As measured, N4Si3 (P63/m) has a formation enthalpy of -828 kJ/mol, or -1.226 eV/atom (powder, 298.15 K, fluorine combustion calorimetry). With DFT (PBE), we obtain for β-N4Si3 (P63/m) (started as P63/m) a formation energy of -1.17 eV per atom. Calculations on CoMn2Pd (Pmmm) with DFT (PBE) (remark: not the ground state; doubtful: it includes the strain energy of another functional's geometry) yield a formation energy of 0.28 eV per atom.